First-principles data

GGA-PBEsol gives CoNi (space group P4/mmm) (+0.75% biaxial strain in the (001) plane) a cell volume per atom of 10.4 Å3/atom.
r²SCAN predicts that normal spinel cobalt gallate (remark: not the ground state) has a cell volume per atom of 10.4 Å3/atom.
GGA-PBE predicts that Ru3MnO8 (space group C2/m) (-1.5% biaxial strain in the (001) plane) has a cell volume per atom of 10.3 Å3/atom.
GGA-PBE predicts that CaGe (space group Cmcm) has a cell volume per atom of 25.2 Å3/atom.
GGA-PBE predicts that TaNbC (space group P-3m1) (under biaxial strain of -0.75% in the (11-20) plane) has a cell volume per atom of 13.9 Å3/atom.
GGA-PBEsol gives PbSc2SnO6 (space group P4/mmm) a cell volume per atom of 13.0 Å3/atom.
PBE+D3(BJ) predicts that Cu6InSn (space group P4/mmm) has a cell volume per atom of 14.1 Å3/atom.
Experimentally, CeIr5 (P6/mmm) at ambient pressure has a volume of 17.43 Å³/atom (diffraction). MACE-MPA-0 (machine-learned potential) predicts that CeIr5 (space group P6/mmm) (at 10 GPa) has a cell volume per atom of 17.1 Å3/atom.
PET-OMat-S (machine-learned potential) predicts that AlScInN3 (space group C2/c) (C2 chemical order, 71% hetero-pairs) has a cell volume per atom of 11.1 Å3/atom.
PET-OMat-S (machine-learned potential) gives WS3 (space group P4/ncc) (remark: doubtful: it relaxed to a cell whose proportions differ from the given one's by over 8%) a cell volume per atom of 27.9 Å3/atom.
GGA-PBEsol predicts that SrSnHf2O6 (space group P4/mmm) (at 2 GPa) has a cell volume per atom of 13.8 Å3/atom.
SevenNet-0 (machine-learned potential) gives HfTi2SiO8 (space group Pmmm) (at 5 GPa) a cell volume per atom of 10.4 Å3/atom.
optB88-vdW predicts that Ni2P2S3Se3 (space group R3) has a cell volume per atom of 20.5 Å3/atom.
r²SCAN gives SrMg3 (space group P63/mmc) a cell volume per atom of 30.1 Å3/atom.
GGA-PBEsol gives Cu2Ga2S3Se (space group C2) a cell volume per atom of 19.3 Å3/atom.
GGA-PBE gives cubic rubidium trifluorocadmate a cell volume per atom of 18.2 Å3/atom.
GGA-PBE gives Li5PS4Cl2 (space group Amm2) (+1.5% uniaxial strain along [010]) a cell volume per atom of 19.0 Å3/atom.
r²SCAN gives Ge2Si3 (space group Imm2) (-0.5% uniaxial strain along [001]) a cell volume per atom of 21.0 Å3/atom.
Experiment gives LaTaO4 (Cmc21) a volume of 13.63 Å³/atom (diffraction). GGA-PBEsol predicts that lanthanum orthotantalate (space group Pmn21) has a cell volume per atom of 24.0 Å3/atom.
Measurements on CuBiS2 (Pnma) find a volume of 21.85 Å³/atom (diffraction). rev-vdW-DF2 predicts that CuBiS2 (space group P3m1) has a cell volume per atom of 23.4 Å3/atom.
PET-OMat-S (machine-learned potential) gives TaTiC2 (space group P4/mmm) a cell volume per atom of 10.7 Å3/atom.
rigid-ion Morse (force field) predicts that SrCaZr2O6 (space group I-42m) has a cell volume per atom of 13.7 Å3/atom.
rev-vdW-DF2 predicts that Ge2Sc2Te5 (space group P3m1) has a cell volume per atom of 28.7 Å3/atom.
PW91 gives Pb3ZrTi2O9 (space group Pmm2) a cell volume per atom of 13.9 Å3/atom.
GGA-PBE gives CoWP (space group Pnma) (under biaxial strain of +3% in the (001) plane) a cell volume per atom of 12.7 Å3/atom.
In the lab, NiSi2 (Fm-3m) at ambient pressure shows a volume of 13.17 Å³/atom (diffraction). GGA-PBEsol gives NiSi2 (space group Fm-3m) (at 12 GPa) a cell volume per atom of 12.2 Å3/atom.
Measurements on NaCrS2 (R-3m) find a volume of 17.67 Å³/atom (4 K, diffraction). PET-OMat-S (machine-learned potential) predicts that O3-type sodium thiochromite (space group R-3m) has a cell volume per atom of 18.1 Å3/atom.
GGA-PBEsol gives half-Heusler YNiBi a cell volume per atom of 21.8 Å3/atom.
GGA-PBE predicts that Ti4WC5 (space group R-3m) has a cell volume per atom of 10.2 Å3/atom.
GGA-PBE predicts that Mg3CdNi2Te6 (space group Pm) has a cell volume per atom of 30.8 Å3/atom.
When NbN (P63/mmc) at ambient pressure is measured, the volume is 10.55 Å³/atom (diffraction). r²SCAN gives δ′-niobium(III) nitride (at 20 GPa) a cell volume per atom of 10.3 Å3/atom.
As measured, unstrained CrSi2 (P6422) has a volume of 12.02 Å³/atom (diffraction). SevenNet-0 (machine-learned potential) predicts that CrSi2 (space group P6422) (-2.25% biaxial strain in the (0001) plane) has a cell volume per atom of 11.6 Å3/atom.